Calculated properties

[DFT-PBE] D022 VAl3: cell volume per atom = 14.7 Å3/atom
[PET-MAD-S 1.6 (machine-learned potential)] GaAl2P3 in I-4m2: cell volume per atom = 20.4 Å3/atom
[DFT-PBEsol] RuRhCo2Al4 in Pmm2, uniaxial strain ∥ [001]: +1.5%, transverse dimensions constant: density of electronic states g(E) within roughly 0.4 eV on either side of the Fermi level = 0.410 states/eV per atom, ΔE vs. the undeformed cell = 2.951 meV atom⁻¹, uniaxial normal stress (compression negative) = 5.339 GPa
[DFT-PBEsol] Ga6AlP2As5 in R3m, -2% uniaxial strain along [0001]: hole eff. mass (directional harmonic avg.) = 0.146 m_0, ΔE vs. the undeformed cell = 3.955 meV atom⁻¹, uniaxial normal stress (compression negative) = -2.784 GPa
[PET-OMat-S (machine-learned potential)] MnFeGa2 in P4/mmm: c44 = 65.45 GPa, VRH Poisson's ratio = 0.290, v_L (polycrystal) = 4.535 km/s, transverse acoustic velocity v_T in polycrystalline form = 2.466 km/s, elastic Debye temperature θ_D = 347.2 K
[DFT-PBE] Cu2InAlSe4 in P-3m1: cell volume per atom = 25.0 Å3/atom
[DFT-r2SCAN] LaYAl2O6 in P4/mmm (remark: doubtful): hole eff. mass (directional harmonic avg.) = 0.867 m_0
[WC] zinc-blende HgO (remark: doubtful: the cell is unstable against strain in DFT): c44 = -10.38 GPa
[DFT-PBE] ordered Ge0.5Si0.5O2 in Cmmm, at p = 6 GPa (remark: without LO-TO splitting): highest optical phonon frequency at Γ = 876 cm⁻¹
[DFT-HSE06] LiAlS2 in P3m1, (0001)-plane biaxial strain: -1.5%: calculated minimum vertical band gap = 2.772 eV
[EAM (force field)] AuAg3 in Pmmn, uniaxial strain ε = +2.4% along [010]: ΔE vs. the undeformed cell = 3.861 meV atom⁻¹, uniaxial normal stress (compression negative) = 3.002 GPa
[PET-OMAD-S (machine-learned potential)] SnCdS2 in P4/mmm, +1% uniaxial strain along [100]: lowest ω_opt(Γ) (< 0 if imaginary) = 50.48 cm⁻¹
[rev-vdW-DF2] Cr2PCl in R3m: cell volume per atom = 19.2 Å3/atom
[DFT-PBEsol] zinc-blende HfC in F-43m: bulk modulus = 166 GPa; vs measured: HfC (Fm-3m): bulk modulus = 242 GPa (room-temperature experiment of Brown et al. 1966)
[DFT-PBE] AlIn2N3 in P-3m1 (remark: doubtful): hole eff. mass (directional harmonic avg.) = 0.693 m_0
[DFT-PBE] YAl3N4 in Pm: ΔH_f = -1.29 eV per atom
[DFT-PBE] B6P in R-3m: static dielectric constant κ = 7.8
[vdW-DF-cx] Hf3CN2 in Fmmm: density of electronic states g(E) within roughly 0.4 eV on either side of the Fermi level = 0.223 states/eV per atom
[DFT-PBE] PtNiGe2 in Pmc2_1, (001)-plane biaxial strain: +2.4%: cell volume per atom = 15.7 Å3/atom
[DFT-PBE] CuAu-ordered CuInS2 in P-4m2: cell volume per atom = 21.8 Å3/atom; vs measured: CuInS2 (I-42d): volume = 21.04 Å³/atom (diffraction)
[DFT (LDA)] CdAl2 in P-3m1: c13 = 62.35 GPa, c33 = 90.79 GPa, c44 = 12.14 GPa, VRH Poisson's ratio = 0.407, v_L (polycrystal) = 4.323 km/s, transverse acoustic velocity v_T in polycrystalline form = 1.714 km/s
[AM05] Ti in Im-3m: density of electronic states g(E) within roughly 0.2 eV on either side of the Fermi level = 2.197 states/eV per atom, average v_F = 3.100 10⁵ m/s
[EAM (force field)] Cu2Pt3 in P-3m1: arithmetic mean of the Voigt and Reuss shear moduli = 31.63 GPa, isotropic Young's modulus in the Voigt–Reuss–Hill (VRH) scheme = 90.22 GPa, c11 = 248.7 GPa, c12 = 214.8 GPa, c13 = 159.2 GPa, c33 = 277.0 GPa
[DFT-r2SCAN] AgAl3 in Cmmm: density of electronic states g(E) within roughly 0.2 eV on either side of the Fermi level = 0.335 states/eV per atom